Computed values

We ran DFT (PBEsol) on zirconium(III) nitride (space group P-6m2, no. 187) (remark: doubtful) and found that its mean Fermi velocity is 3.196 10⁵ m/s.
We ran DFT (PBEsol) on niobium monophosphide (space group P6_3/mmc, no. 194) (started as wurtzite) (remark: doubtful) and found that its mean Fermi velocity is 4.314 10⁵ m/s.
When B2 IrAl (at 4 GPa) is calculated with r2SCAN meta-GGA, the mean Fermi velocity is 4.283 10⁵ m/s and the melting point is 2822 K. In experiments on IrAl (Pm-3m) at ambient pressure, the melting point is 2393 K (phase-diagram study by thermal analysis).
When Bi1 Si3 (space group Im-3m, no. 229) (-1% biaxial strain in the (001) plane) is calculated with r2SCAN meta-GGA (remark: doubtful), the mean Fermi velocity is 9.355 10⁵ m/s.